Task: estimate the r2SCAN meta-GGA result for zinc sulfate (ZnSO4) in #31.
Answer: cell volume per atom 10.7 Å3/atom
As measured, ZnSO4 (Pnma) has a volume of 11.55 Å³/atom (diffraction).

Q: What does r2SCAN meta-GGA give for Ca7TaSi2N9 in #11?
A: The cell volume per atom is 14.0 Å3/atom.

Q: What does r2SCAN meta-GGA give for NaAuGa3 in #107?
A: The cell volume per atom is 19.7 Å3/atom.

Q: What does r2SCAN meta-GGA give for Ca3La5 in #123?
A: The cell volume per atom is 40.4 Å3/atom.

Q: What does r2SCAN meta-GGA give for Cs2S2O3 in #14?
A: The cell volume per atom is 24.2 Å3/atom.

Q: What does r2SCAN meta-GGA give for Y2Rh3Ir in #166?
A: The cell volume per atom is 17.6 Å3/atom.

Q: What does r²SCAN+U give for Bi3CoO6 in #36?
A: The cell volume per atom is 15.4 Å3/atom.

Task: estimate the r2SCAN meta-GGA result for Ca2Au6Zn9 in #191.
Answer: cell volume per atom 19.1 Å3/atom

Q: What does r2SCAN meta-GGA give for Zr2Ni2Rh in #127?
A: The cell volume per atom is 15.6 Å3/atom.

Task: estimate the r2SCAN meta-GGA result for Ca2AgAu4Ga3 in #115.
Answer: cell volume per atom 20.7 Å3/atom

Task: estimate the r²SCAN+rVV10 result for SrInSnH in P3m1.
Answer: cell volume per atom 24.3 Å3/atom

Q: What does r²SCAN+U+rVV10 give for TlBiMnCl6 in #163?
A: The cell volume per atom is 30.1 Å3/atom.

Task: estimate the r²SCAN+rVV10 result for CsAg2TaS4 in #40.
Answer: cell volume per atom 28.1 Å3/atom

Q: What does r2SCAN meta-GGA give for Li5In4 in #164?
A: The cell volume per atom is 19.3 Å3/atom.

Task: estimate the r²SCAN+U result for Mg3Fe4Mo6O24 in #2.
Answer: cell volume per atom 13.1 Å3/atom

Q: What does r²SCAN+rVV10 give for C15H14N2OS in P-1?
A: The cell volume per atom is 9.8 Å3/atom.

Q: What does r2SCAN meta-GGA give for arsenic (As) in #229?
A: The cell volume per atom is 18.8 Å3/atom.
As measured, As (R-3m) has a volume of 21.30 Å³/atom (4 K, diffraction).

Task: estimate the r2SCAN meta-GGA result for MgTiIrZn in #216.
Answer: cell volume per atom 15.1 Å3/atom

Q: What does r2SCAN meta-GGA give for Nb4GaC2As in P-6m2?
A: The cell volume per atom is 14.4 Å3/atom.

Q: What does r2SCAN meta-GGA give for AuCd3 in #185?
A: The cell volume per atom is 20.8 Å3/atom.
In experiments on AuCd3 (P63cm), the volume is 20.38 Å³/atom (diffraction).

Task: estimate the r2SCAN meta-GGA result for Rb2Au3 in #71.
Answer: cell volume per atom 29.2 Å3/atom
Measurements on it find a volume of 28.51 Å³/atom (diffraction).

Task: estimate the r2SCAN meta-GGA result for CeAc4N5 in #79.
Answer: cell volume per atom 20.4 Å3/atom

Task: estimate the r²SCAN+rVV10 result for BaSrRhAs in Amm2.
Answer: cell volume per atom 27.8 Å3/atom

Q: What does r2SCAN meta-GGA give for CeMnSbO in #129?
A: The cell volume per atom is 21.1 Å3/atom.

Q: What does r2SCAN meta-GGA give for MoRh2Pt2 in #12?
A: The cell volume per atom is 14.6 Å3/atom.

Q: What does r2SCAN meta-GGA give for V5Fe4Ru in P4/mmm?
A: The cell volume per atom is 12.7 Å3/atom.

Task: estimate the r2SCAN meta-GGA result for HfPdPtCu in I-4m2.
Answer: cell volume per atom 15.4 Å3/atom

Task: estimate the r2SCAN meta-GGA result for GaPOSe3 in #1.
Answer: cell volume per atom 24.3 Å3/atom

Q: What does r²SCAN+rVV10 give for C13H12O5 in #4?
A: The cell volume per atom is 9.1 Å3/atom.

Q: What does r²SCAN+rVV10 give for Y8AsTe4S3 in R-3m?
A: The cell volume per atom is 25.3 Å3/atom.

Q: What does r²SCAN+rVV10 give for Li3PoO3(OH) in #11?
A: The cell volume per atom is 11.1 Å3/atom.

Q: What does r²SCAN+rVV10 give for Na3Ce2AgSe6 in C2/m?
A: The cell volume per atom is 25.3 Å3/atom.